Zr<sub>4</sub>Co<sub>7</sub>Ge<sub>6</sub> (Im-3m, cubic), under uniaxial strain of -0.5% in the [001] direction by MACE-MPA-0 (machine-learned potential) -> volume 14.6 A^3/atom
ScAlO3 (Cm) by SevenNet-l3i5 (machine-learned potential) -> volume 11.4 A^3/atom; vs experiment: ScAlO3 (Pnma): volume = 9.30 Å³/atom (293 K, diffraction)
BAlN<sub>2</sub> (Cm, monoclinic) by GGA-PBEsol -> volume 8.1 A^3/atom
willemite-II silicon nitride, (111) in-plane biaxial strain of -1.5% by SCAN -> volume 9.3 A^3/atom; vs experiment: unstrained Si3N4 (P63/m): volume = 10.39 Å³/atom (200 K, diffraction)
LiCu<sub>2</sub>Al<sub>2</sub> (P4/nmm, tetragonal) by SevenNet-l3i5 (machine-learned potential) -> volume 15.8 A^3/atom
Sc<sub>2</sub>AlN<sub>3</sub> (Immm, orthorhombic), (001) in-plane biaxial strain of +0.5% by PET-OMat-S (machine-learned potential) -> volume 10.7 A^3/atom
sodium lanthanum oxide (R-3m, rhombohedral) by SevenNet-l3i5 (machine-learned potential) -> volume 16.6 A^3/atom
HfZrSe<sub>4</sub> (P-4m2, tetragonal), external pressure of 1 GPa by GGA-PBEsol -> volume 22.8 A^3/atom